Computed values

Crystal & Space group & experiment & Method & Calculated Eg [eV] \\
\hline
rhombohedral NaLi₂Zn₃P₃ & R3m & - & HSE06 hybrid DFT & 1.94 \\
monoclinic Cs₄MoO₄(O₂) & C2 & - & DD-r2SCANH with spin-orbit coupling & 4.26 \\
monoclinic NaSO₃F·H₂O & Cc & - & DD-r2SCANH & 10.85 \\
trigonal Cs₂Ba₂V₃F₁₂ & P3̄ & - & r2SCAN+rVV10 & 2.76 \\
orthorhombic Li₂PdC₂ & Immm & - & HSE06 hybrid DFT & 0.00 \\
AgCrS2 & R-3m & - & r2SCAN meta-GGA & 1.35 \\
hexagonal MnO & P6₃/m & MnO (manganosite, Fm-3m): band gap 3.6 eV & r2SCAN+U & 1.11 \\
rhombohedral Ba₂SrWO₆ & R3 & - & HSE06 hybrid DFT & 4.75 \\
tetragonal ordered Ga₀.₅Al₀.₅Te & I4/mcm & - & r2SCAN meta-GGA & 0.58 \\
RbLaSe2 & R-3m & - & G0W0 with spin-orbit coupling & 3.48 \\
rhombohedral RbLaS₂ & R3̄m & RbLaS2 (R-3m): band gap 3.84 eV (doped, band edge in photoluminescence excitation) & HSEsol & 3.37 \\
rhombohedral Ba₂PtTe & R3̄m & - & r2SCAN+rVV10 & 1.39 \\
tetragonal TlAcTe₂ & P4/mmm & - & r2SCAN+rVV10 & 0.00 \\
orthorhombic KSnCl₃ & Pnma & - & HSE06 hybrid DFT & 3.93 \\
cubic BeCr₂Se₄ & Fd3̄m & - & HSE06 hybrid DFT & 1.49 \\
Cs2CuInCl6 & P63mc & - & r2SCAN+rVV10 & 1.16 \\
SiOS & R-3 & - & HSE06 hybrid DFT & 5.66 \\
monoclinic Bi₂S₃ & C2/c & Bi2S3 (Pnma): band gap 1.3 eV (direct) & r2SCAN+rVV10 & 1.33 \\
rhombohedral TiW₃MoC₅ & R3m & - & r2SCAN meta-GGA & 0.00 \\
Cs₂NaYBr₆ double perovskite & - & - & GGA-PBE & 4.24 \\
triclinic Cu₂Ti₃O₇ & P1̄ & - & HSE06 hybrid DFT & 1.83 \\
CsPO3 & P21 & - & r2SCAN meta-GGA & 5.76 \\
monoclinic Cs₄Ag₂Te₃ & C2/c & - & HSE06 hybrid DFT & 2.68 \\
BaHgO2 & Pnnm & - & r2SCANh & 3.76 \\
cotunnite-type PbF₂ & - & PbF2 (phase not stated): band gap 5.8 eV (300 K) & HSE06 hybrid DFT & 5.57 \\
LiHCO3 & Cc & - & DD-r2SCANH & 10.59 \\
CsK2LiSn4 & Cmcm & - & r2SCAN meta-GGA & 1.07 \\
hexagonal Th₄Pa₃Re₃ & P6₃mc & - & r2SCAN meta-GGA & 0.00 \\
orthorhombic CaLaAg & Pnma & - & r2SCAN meta-GGA & 0.00 \\
Na3BO3 & P-1 & - & HSE06 hybrid DFT & 4.85 \\
PbTaF7 & P21/m & - & r2SCAN meta-GGA & 5.67 \\
Cd3V2O8 & C2/m & - & HSE06 hybrid DFT & 4.23 \\